Simulation summary

Q: What does MACE-MPA-0 (machine-learned potential) give for Ba1 O6 Sr5 (space group C2/m) (remark: without LO-TO splitting)?
A: The highest optical phonon frequency at Γ is 399 cm^-1.

Q: What does MACE-MPA-0 (machine-learned potential) give for Mg2Zn3O5 (space group Imm2) (remark: without LO-TO splitting)?
A: The highest optical phonon frequency at Γ is 563 cm^-1.

Q: What does EAM (force field) give for Pd6 Ta7 (space group R-3m) (remark: without LO-TO splitting)?
A: The highest optical phonon frequency at Γ is 286 cm^-1.

Q: What does Stillinger-Weber (force field) give for Cd1 Se7 Zn6 (space group R3m) (remark: without LO-TO splitting)?
A: The highest optical phonon frequency at Γ is 333 cm^-1.

Task: estimate the PET-OMat-S (machine-learned potential) result for Fe2 Ni3 Pt3 (space group Cm) (remark: without LO-TO splitting).
Answer: highest optical phonon frequency at Γ 284 cm^-1

Q: What does SevenNet-0 (machine-learned potential) give for ordered Hf0.2Ti0.8W (space group P4/mmm) (remark: without LO-TO splitting)?
A: The highest optical phonon frequency at Γ is 280 cm^-1.

Task: estimate the r2SCAN+D4 result for trilithium nitride (space group P6/mmm) (remark: without LO-TO splitting).
Answer: highest optical phonon frequency at Γ 691 cm^-1

Task: estimate the DFT (PBEsol) result for Ga6O (space group R-3m) (remark: without LO-TO splitting).
Answer: highest optical phonon frequency at Γ 574 cm^-1

Q: What does PET-OMat-S (machine-learned potential) give for ordered SrHg1.5Zn0.5Ga2 (space group P-4m2) (remark: without LO-TO splitting)?
A: The highest optical phonon frequency at Γ is 165 cm^-1.

Task: estimate the SevenNet-l3i5 (machine-learned potential) result for Cu5 Mn1 Sb1 (space group P4/mmm) (remark: without LO-TO splitting).
Answer: highest optical phonon frequency at Γ 255 cm^-1

Task: estimate the DFT (PBEsol) result for VNi4S4 (space group I-42m) (remark: without LO-TO splitting).
Answer: highest optical phonon frequency at Γ 472 cm^-1

Task: estimate the SevenNet-0 (machine-learned potential) result for Co1 Cu1 Ir1 Sn1 (space group F-43m) (remark: without LO-TO splitting).
Answer: highest optical phonon frequency at Γ 167 cm^-1

Q: What does DFT (PBEsol) give for La2ZnPtO6 (space group R-3) (remark: without LO-TO splitting)?
A: The highest optical phonon frequency at Γ is 652 cm^-1.

Task: estimate the MACE-MPA-0 (machine-learned potential) result for MnRh2SO8 (space group P2/m) (remark: without LO-TO splitting).
Answer: highest optical phonon frequency at Γ 673 cm^-1

Task: estimate the HISS result for Mg4LaGa3 (space group P4/mmm) (remark: without LO-TO splitting).
Answer: highest optical phonon frequency at Γ 277 cm^-1

Q: What does DFT (PBEsol) give for Ni8Mg (space group I4/mmm) (remark: without LO-TO splitting)?
A: The highest optical phonon frequency at Γ is 361 cm^-1.

Task: estimate the MACE-MPA-0 (machine-learned potential) result for Sc2CoNiO6 (space group P21/c) (remark: without LO-TO splitting).
Answer: highest optical phonon frequency at Γ 535 cm^-1

Experiment gives ZrO2 (P42/nmc) a highest zone-centre phonon of 648 cm⁻¹ (tetragonal, powder, Raman spectroscopy).
Task: estimate the DFT (PBEsol) result for zirconium(IV) oxide (space group P4_2/nmc) (remark: without LO-TO splitting).
Answer: highest optical phonon frequency at Γ 641 cm^-1

Task: estimate the rev-vdW-DF2 result for Au1 Ga1 Se2 (space group R-3m) (remark: without LO-TO splitting).
Answer: highest optical phonon frequency at Γ 254 cm^-1

Task: estimate the SevenNet-l3i5 (machine-learned potential) result for Pt1 Se2 Zr6 (space group P-62m) (remark: without LO-TO splitting).
Answer: highest optical phonon frequency at Γ 226 cm^-1

Q: What does PET-OMat-S (machine-learned potential) give for Cu1 V11 (space group Immm) (remark: without LO-TO splitting)?
A: The highest optical phonon frequency at Γ is 273 cm^-1.

Q: What does SevenNet-0 (machine-learned potential) give for Cd1 O3 Pb1 (space group R-3) (remark: without LO-TO splitting)?
A: The highest optical phonon frequency at Γ is 499 cm^-1.

Q: What does DFT (PBEsol) give for Hf1 Mg1 Sb2 Ti2 (space group I4mm) (remark: without LO-TO splitting)?
A: The highest optical phonon frequency at Γ is 259 cm^-1.

Task: estimate the rVV10 result for Nb2 Se1 (space group P4/nmm) (remark: without LO-TO splitting).
Answer: highest optical phonon frequency at Γ 252 cm^-1